DFT results

Task: estimate the linear response in PBEsol result for La2AgSi3 [P-6m2].
Answer: electron-phonon coupling constant 0.76

Q: What does DFT-r2SCAN give for XeCl2 [I4/mmm]?
A: The net magnetic moment μ is 0.00 μB/atom.

Task: estimate the DFT-HSE06 result for Zn2Al3SiAsTe7 [Pm].
Answer: formation energy -0.47 eV atom⁻¹

Q: What does r²SCAN+rVV10 give for magnesium titanium sulfide (MgTi₄S₇) [P-3m1, no. 164]?
A: The b-axis plasma energy ħω_p is 1.95 eV, the plasma frequency along the c axis is 0.01 eV and the free-carrier plasma frequency along the direction where it is highest is 1.95 eV.

Task: estimate the DFT-r2SCAN result for the Nb-Cu-Ga compound NbCuGa₂ [P4/mmm, no. 123].
Answer: net magnetic moment μ 0.00 μB/atom

Task: estimate the r²SCAN+U result for the (11-20) nickel stannate surface [R3c, no. 161].
Answer: surface energy per unit area 1.78 J m-2

Task: estimate the Boltzmann equation in r²SCAN result for Mg3Zn3Mn2Mo7ON14 [P3m1] (remark: without scattering by electrons or spins).
Answer: isotropic average of the lattice thermal conductivity at 300 K at the r2SCAN level 15.3 W/(m K)

Q: What does HSE06, on the structure from r²SCAN+rVV10, of the electrons alone, at long wavelengths give for sodium trisulfide [C2/c, no. 15]?
A: The refractive index n (HSE06) is 2.036 and the birefringence Δn calculated with HSE06 is 0.539.

Q: What does DFT-r2SCAN give for the (010) surface of BaWON2 [Pna21]?
A: The surface energy per unit area is 1.02 J m-2.

Q: What does HSE06+D3 give for AlAgP₂S₆ [P-31c, no. 163]?
A: The calculated energy band gap is 2.99 eV.

Task: estimate the DFT-r2SCAN result for manganese tin sulfide (Mn₂SnS₄) [Cmmm, no. 65].
Answer: density 4.21 g/cm³, energy above the lowest-energy combination of other phases 19 meV/atom and energy of cohesion 3.91 eV atom⁻¹
In the lab, Mn2SnS4 (tetragonal) shows a density of 4.15 g/cm³ (calculated from X-ray cell).

Q: What does DFT-r2SCAN give for TiMo2Ga [P42/mmc]?
A: The formation energy is -0.24 eV atom⁻¹.

Task: estimate the DFT-r2SCAN result for the (10-11) surface of Ca2Mg2Cu3Zn12 [R-3m].
Answer: surface energy per unit area 1.11 J m-2

Q: What does DFT-PBEsol give for the (1 0 2) face of neodymium bismuth oxide (Nd₂BiO₂) [I4/mmm, no. 139]?
A: The work function φ is 3.31 eV.

Task: estimate the HSE06, on the structure from r²SCAN+U, of the electrons alone, at long wavelengths result for Li2HfMoO6 [R3].
Answer: refractive index n (HSE06) 2.171 and birefringence Δn calculated with HSE06 0.003

Q: What does PBEsol with the coupling to phonons give for Ca2Hg11Pb5 [P3m1]?
A: The Sommerfeld constant γ is 34.25 mJ/(mol K²).

Task: estimate the r²SCAN+rVV10 result for GaWSe3 [P3].
Answer: volume 23.0 Å³ per atom

Task: estimate the DFT-r2SCAN result for CsTiMoO4(AsO4) [P3].
Answer: ε_∞ (r2SCAN) 3.33

Q: What does Boltzmann equation in r²SCAN give for Rb2ZnAlAs2Br [I-4m2] (temperature: 300)?
A: The direction-averaged lattice contribution to the thermal conductivity at 300 K from Boltzmann transport theory at the r2SCAN level is 1.44 W/(m K), the smallest principal value of the lattice thermal conductivity tensor at 300 K from the Boltzmann transport equation with r²SCAN is 0.54 W/(m K), the κ_L anisotropy (max/min) at 300 K from the r²SCAN phonon BTE is 3.51, the mean relative phonon linewidth at 300 K (r2SCAN) is 2.6 % and the r2SCAN BTE coherent share of κ_lat at 300 K is 8.54 %.

Q: What does linear response in r²SCAN give for Tb3Al [P63/mmc]?
A: The electron-phonon coupling constant is 0.95.

Task: estimate the DFT-r2SCAN result for Nb₅SiAs₂ [I4/mcm, no. 140].
Answer: density 8.20 g/cm³, energy above the lowest-energy combination of other phases 8 meV/atom, energy of cohesion 6.00 eV atom⁻¹ and N(E_F) 0.46 per eV per atom

Task: estimate the a learned potential, on a structure that the potential relaxed and DFT didn't result for GeOsSe [P2₁/c, no. 14].
Answer: MLIP-relaxed volume (no DFT relaxation) 17.14 Å³ per atom, MLIP formation energy (MLIP-relaxed structure, no DFT relaxation) -0.174 eV atom⁻¹ and ML-potential decomposition energy (negative if stable, structure relaxed by the potential and not by DFT) 30 meV/atom

Q: What does optB86b-vdW give for tin arsenide (Sn₂As₃) [R-3m, no. 166]?
A: The volume is 23.6 Å³ per atom.

Q: What does DFT-r2SCAN give for G-lanthanum disilicate [P2₁/c, no. 14]?
A: The volume is 14.3 Å³ per atom.
As measured, La2Si2O7 (P-1) has a volume of 13.17 Å³/atom (diffraction).

Q: What does r²SCAN+U give for NiCrO4 [Cmcm]?
A: The density is 4.19 g/cm³ and the energy above the lowest-energy combination of other phases is -105 meV/atom.

Q: What does a thermal average over PBEsol's bands (fitted to HSE06's, with spin-orbit coupling) give for zinc-blende Sn₀.₅Si₀.₅ (carriers: electrons)?
A: The electron conductivity effective mass (HSE06) is 0.209 m0.

Q: What does Boltzmann equation in the hybrid HSE06 give for ordered Ga₁.₅Al₁.₅O₄ [P-1, no. 2]?
A: The coherence (tunnelling) conductivity normalised to total κ_L at 300 K (HSE06 + BTE) is 3.10 %, the max/min LTC anisotropy at 300 K (DFT-HSE06 + BTE) is 2.49, the HSE06-BTE phonon thermal conductivity at 300 K, minimised over all directions is 8.69 W/(m K), the mean relative phonon linewidth at 300 K (HSE06) is 1.1 % and the HSE06 lattice thermal conductivity κ_lat at 300 K, averaged over x, y and z is 15.72 W/(m K).

Task: estimate the DFT-r2SCAN result for Al₂Mo₂GeSi [P4mm, no. 99] (remark: the magnetic order is undecided).
Answer: net magnetic moment μ 0.15 μB/atom

Task: estimate the DFT-HSE06 result for NdNOF₄ [P2₁/m, no. 11] (remark: 4f levels left out).
Answer: calculated minimum direct band gap 4.94 eV

Task: estimate the PBEsol, with the gap widened to HSE06's result for lanthanum bismuth oxide (LaBiO₃) [R-3, no. 148] (carriers: electrons).
Answer: ε_∞ (scissor-corrected to the HSE06 gap) 4.4 and ε_static (E_g widened to the HSE06 value) 22.2

Task: estimate the Boltzmann equation in r²SCAN+rVV10 result for α-tin(II) sulfide (temperature: 300).
Answer: direction-averaged lattice contribution to the thermal conductivity at 300 K from Boltzmann transport theory at the r2SCAN level 2.46 W/(m K), smallest principal value of the lattice thermal conductivity tensor at 300 K from the Boltzmann transport equation with r²SCAN 1.43 W/(m K), κ_L anisotropy (max/min) at 300 K from the r²SCAN phonon BTE 2.92, average frequency-normalised phonon linewidth at 300 K (Boltzmann transport, r2SCAN) 2.20 % and r2SCAN BTE coherent share of κ_lat at 300 K 4.54 %
As measured, SnS (Pnma) has a thermal conductivity of 2.42 W/(m K) (single crystal, 300 K, light flash and DSC).

Q: What does DFT-r2SCAN give for mercurous molybdate [P2/c, no. 13]?
A: The calculated Kane energy at the minimum direct band gap is 3.77 eV.